First-principles data

Q: What does r2SCAN give for AlGaCu2Te4 (I-4, no. 82)?
A: The ρ_calc is 5.57 g/cm³, the decomposition energy (negative if stable) is 1 meV per atom and the energy of cohesion is 3.30 eV per atom.

Q: What does r2SCAN give for TcTaP (Pnma, no. 62)?
A: The ρ_calc is 11.97 g/cm³, the decomposition energy (negative if stable) is 26 meV per atom, the energy of cohesion is 6.59 eV per atom and the density of states at the Fermi level is 0.57 per eV per atom.

In experiments on IrLiB (Fddd), the volume is 12.21 Å³/atom (diffraction).
Q: What does PBE give for IrLiB (Fddd, no. 70)?
A: The volume per atom is 12 Å3/atom.

Q: What does r2SCAN give for InSr2O3Br (P4/nmm, no. 129)?
A: The r2SCAN high-frequency relative permittivity is 3.73.

Q: What does r2SCAN give for Ag4Sc (I4/m, no. 87)?
A: The ρ_calc is 8.92 g/cm³, the decomposition energy (negative if stable) is -12 meV per atom, the energy of cohesion is 3.29 eV per atom and the density of states at the Fermi level is 0.36 per eV per atom.

Task: estimate the r2SCAN result for CuNb7 (R-3m, no. 166).
Answer: volume per atom 17 Å3/atom

Q: What does r2SCAN give for Sn2Ti5Si (I4/mcm, no. 140)?
A: The incompressibility is 125 GPa.

Task: estimate the r2SCAN+U result for KMoF6 (P42/mcm).
Answer: volume per atom 16 Å3/atom

Task: estimate the r2SCAN result for Fe4TiB8 (Imm2, no. 44).
Answer: volume per atom 8 Å3/atom

Experimentally, MoK2Cl6 (Fm-3m) has a formation enthalpy of -1475 kJ/mol, or -1.699 eV/atom (single crystal, 298 K).
Q: What does r2SCAN+U give for MoK2Cl6 (I4/mmm, no. 139)?
A: The enthalpy of formation is -1.7 eV per atom.

Q: What does r2SCAN give for Eu2Rh11H6 (P4/mmm)?
A: The volume per atom is 12 Å3/atom.

Q: What does r2SCAN give for SnIn3Ni2 (Fmm2, no. 42)?
A: The volume per atom is 18 Å3/atom.

Q: What does PBE give for CsHgBi (P3121)?
A: The volume per atom is 51 Å3/atom.

Q: What does r2SCAN+rVV10 give for Zn2Ca2P2Te (R3m, no. 160)?
A: The net magnetization is 0.0 μ_B/atom.

Task: estimate the mBJ result for Zr2OSe3 (P-3m1, no. 164).
Answer: calculated offset of the smallest direct gap above Eg from the modified Becke–Johnson (mBJ) potential 0.63 eV

Task: estimate the HSE06 result for Pb9C36ClF17 (P1).
Answer: calculated band gap 0.0 eV